{"formula": "Cu2SiSe3", "sg": "P21/c", "case": "-1.5% biaxial strain in the (001) plane", "experimental value": "unstrained Cu2SiSe3 (β, monoclinic, Cc): density = 5.237 g/cm³ (X-ray density)", "xc": "PBEsol", "a [Å]": 6.243, "b-axis lattice constant [Å]": 6.326, "cell parameter along the c axis [Å]": 13.50, "density [g/cc]": 5.480, "average distance from each atom to its closest neighbor [Å]": 2.324, "distance from silicon to the closest atom in its first coordination shell [Å]": 2.257}
{"formula": "Al6 In1 P7", "sg": "R3m", "case": "+1% uniaxial strain along [11-20]", "xc": "HSE06", "a [Å]": 3.910, "cell parameter along the c axis [Å]": 67.01, "density [g/cc]": 2.754, "average distance from each atom to its closest neighbor [Å]": 2.376, "distance from aluminum to the closest atom in its first coordination shell [Å]": 2.352, "distance from Al to its farthest first-shell neighbor [Å]": 2.394}
{"formula": "Al12 Mn1", "sg": "Im-3", "case": "+1.5% uniaxial strain along [111]", "experimental value": "unstrained Al12 Mn1 (1/0 cubic approximant, Im-3): a = 7.5 Å", "xc": "r2SCAN", "a [Å]": 7.431, "density [g/cc]": 3.066, "average distance from each atom to its closest neighbor [Å]": 2.647, "distance from aluminum to the closest atom in its first coordination shell [Å]": 2.634, "distance from Al to its farthest first-shell neighbor [Å]": 2.910, "average transverse strain [%]": -0.253}
{"formula": "Se5 Tl2", "sg": "C2/m", "xc": "r2SCAN", "a [Å]": 10.67, "b-axis lattice constant [Å]": 8.392, "cell parameter along the c axis [Å]": 4.978, "density [g/cc]": 6.655, "average distance from each atom to its closest neighbor [Å]": 2.673, "conventional-cell β [°]": 115.8}
{"formula": "Cu1 Ga1 O1 Se1", "sg": "P3m1", "case": "at 10 GPa", "xc": "r2SCAN", "a [Å]": 3.507, "cell parameter along the c axis [Å]": 5.760, "density [g/cc]": 6.176, "average distance from each atom to its closest neighbor [Å]": 1.987, "distance from selenium to the closest atom in its first coordination shell [Å]": 2.297, "distance from Se to its farthest first-shell neighbor [Å]": 2.369}
{"formula": "C4H4N8O2", "sg": "P21/c", "case": "at 1.5 GPa", "experimental value": "C4H4N8O2 (P21/c): a = 7.581, b = 6.325, c = 7.891 Å (single crystal, 153 K, single-crystal X-ray diffraction, on the paper's own axes)", "xc": "r2SCAN+D3(BJ)", "a [Å]": 7.479, "b-axis lattice constant [Å]": 6.223, "cell parameter along the c axis [Å]": 7.524, "density [g/cc]": 1.978, "average distance from each atom to its closest neighbor [Å]": 1.169, "distance from carbon to the closest atom in its first coordination shell [Å]": 1.073}
{"formula": "S1 Sb1 Sc1", "sg": "P4/nmm", "case": "+4.5% uniaxial strain along [001]", "xc": "r2SCAN", "a [Å]": 3.968, "cell parameter along the c axis [Å]": 8.584, "density [g/cc]": 4.884, "average distance from each atom to its closest neighbor [Å]": 2.672, "distance from scandium to the closest atom in its first coordination shell [Å]": 2.605, "distance from Sc to its farthest first-shell neighbor [Å]": 3.366}
{"formula": "rh-In2O3", "experimental value": "a = 5.49, c = 14.52 Å (corundum type), density = 7.311 g/cm³ (hexagonal)", "xc": "HSE06", "a [Å]": 5.500, "cell parameter along the c axis [Å]": 14.59, "density [g/cc]": 7.240, "average distance from each atom to its closest neighbor [Å]": 2.128, "distance from oxygen to the closest atom in its first coordination shell [Å]": 2.128, "distance from O to its farthest first-shell neighbor [Å]": 2.257}
{"formula": "Ge4 Mo1 Ru3", "sg": "R3", "xc": "PBEsol", "a [Å]": 6.874, "cell parameter along the c axis [Å]": 8.405, "density [g/cc]": 9.990, "average distance from each atom to its closest neighbor [Å]": 2.451}
{"formula": "Ge4 Hf1 Ti3", "sg": "Pmmm", "xc": "r2SCAN", "a [Å]": 3.753, "b-axis lattice constant [Å]": 4.770, "cell parameter along the c axis [Å]": 7.467, "density [g/cc]": 7.610, "average distance from each atom to its closest neighbor [Å]": 2.632, "distance from titanium to the closest atom in its first coordination shell [Å]": 2.598}
{"formula": "Al1 Cl3", "sg": "P21/c", "case": "at 8 GPa", "experimental value": "Al1 Cl3 (C2/m) at ambient pressure: density = 2.44 g/cm³ (given as relative density)", "xc": "rev-vdW-DF2", "a [Å]": 5.743, "b-axis lattice constant [Å]": 9.119, "cell parameter along the c axis [Å]": 5.725, "density [g/cc]": 2.954, "average distance from each atom to its closest neighbor [Å]": 2.181, "average Al-site bond length (4 nearest neighbors) [Å]": 2.225}
{"formula": "rock-salt AlN", "experimental value": "a = 4.04 Å (rocksalt); AlN (P63mc): density = 3.3 g/cm³ (ceramic, AlN > 97%)", "xc": "HSE06", "a [Å]": 4.031, "density [g/cc]": 4.157, "average distance from each atom to its closest neighbor [Å]": 2.015, "distance from nitrogen to the closest atom in its first coordination shell [Å]": 2.015, "distance from N to its farthest first-shell neighbor [Å]": 2.015}